O8SiSn3 (R-3) (uniaxially strained by +3% along [11-20]) was studied in PBE (remark: doubtful), where its hole mass (harmonic mean over directions) equals 2.104 m_e. C2N2Ti5Zr (C2) was studied in MACE-MPA-0 (machine-learned potential), where its formation energy equals -1.10 eV/atom. Within PBEsol, Fe2InO6Y (R32) is found to have a volume of 10.4 Å³/atom. iron(II) fluoride (P42/mnm) was studied in PBEsol, where its density equals 4.389 g/cm³, its mean distance to the nearest neighbour equals 1.971 Å, its lattice constant a equals 4.638 Å, its lattice constant c equals 3.301 Å and its mean distance from the Fe site to its 6 nearest neighbours equals 2.061 Å. Measurements on FeF2 (P42/mnm) find a density of 4.28 g/cm³ (rutile) and a = 4.696, c = 3.308 Å (rutile, single crystal, 298 K, single-crystal X-ray diffraction). PdSi2Zr (Pmc21) was studied in r2SCAN (remark: doubtful: it includes the strain energy of another functional's geometry), where its formation energy equals -0.47 eV/atom. PbMgS2 (P3m1) was studied in LDA, where its hole mass (harmonic mean over directions) equals 0.612 m_e. InCuO (Cmme) was studied in SevenNet-l3i5 (machine-learned potential) (remark: doubtful: it relaxed to a cell whose proportions differ from the given one's by over 8%), where its formation energy equals -0.46 eV/atom. As5In6P (P3m1) (biaxial ε_∥ = -1.2%, (0001) plane) was studied in r2SCAN (remark: without LO-TO splitting), where its highest zone-center phonon frequency equals 320 cm-1. S7SeSn2Ti2 (P3m1) was studied in PBE+D3(BJ), where its volume equals 20.2 Å³/atom. Within AM05, α-cesium chloride is found to have a volume of 35.2 Å³/atom. In the lab, CsCl (Pm-3m) shows a volume of 34.84 Å³/atom (diffraction). Within PET-OMat-S (machine-learned potential), a sheet of Ge2PBr (+1.2% uniaxial strain along a shortest lattice vector) is found to have an energy relative to the unstrained cell of 0.729 meV/atom and a uniaxial stress, positive in tension of 0.874 N/m. Within PBEsol, silica (Fddd) (uniaxially strained by +1.2% along [001]) is found to have a volume of 13.9 Å³/atom. In experiments on unstrained SiO2 (P3221), the volume is 12.58 Å³/atom (298 K, diffraction).